Calculated properties

Q: What does r²SCAN give for Th3NiSi2 (Pnma)?
A: The volume is 23 Å³ per atom.

Q: What does r²SCAN give for Cu4AuZn (P21/m)?
A: The volume is 13 Å³ per atom.

Q: What does r²SCAN give for PrThN2 (P4/mmm)?
A: The volume is 17 Å³ per atom.

Task: estimate the r²SCAN result for Ho2Cu2Zn (P4/mbm).
Answer: volume 19 Å³ per atom

Q: What does r²SCAN give for anti-Th3P4-type La4Sb3?
A: The volume is 33 Å³ per atom.
Measurements on it find a volume of 31.89 Å³/atom (diffraction).

Q: What does r²SCAN+rVV10 give for SbAsSe3 (Pnma)?
A: The volume is 26 Å³ per atom.

Q: What does r²SCAN give for La3Zn3Al2 (Cmcm)?
A: The volume is 24 Å³ per atom.

Task: estimate the r²SCAN result for RuTaO4 (Cmmm).
Answer: volume 11 Å³ per atom

Q: What does r²SCAN give for Fe2Co3Ga (P-3m1)?
A: The volume is 11 Å³ per atom.

Task: estimate the r²SCAN result for DyCu4Al8 (I4/mmm).
Answer: volume 15 Å³ per atom

Task: estimate the r²SCAN+D4 result for Ho3AlC3 (P3m1).
Answer: volume 18 Å³ per atom

Q: What does r²SCAN give for zircon-type ScPO4 (I41/amd)?
A: The volume is 10 Å³ per atom.
In the lab, ScPO4 (I41/amd) shows a volume of 10.50 Å³/atom (diffraction).

Task: estimate the r²SCAN+rVV10 result for K2AgVS4 (Fddd).
Answer: volume 25 Å³ per atom
As measured, it has a volume of 26.18 Å³/atom (diffraction).

Task: estimate the r²SCAN result for Li3ReN3 (P21/c).
Answer: volume 12 Å³ per atom

Q: What does r²SCAN give for Mn3Ni9Ga3Al (Pm-3m)?
A: The volume is 12 Å³ per atom.

Task: estimate the r²SCAN result for Mg2RhIn5 (P4/mmm).
Answer: volume 22 Å³ per atom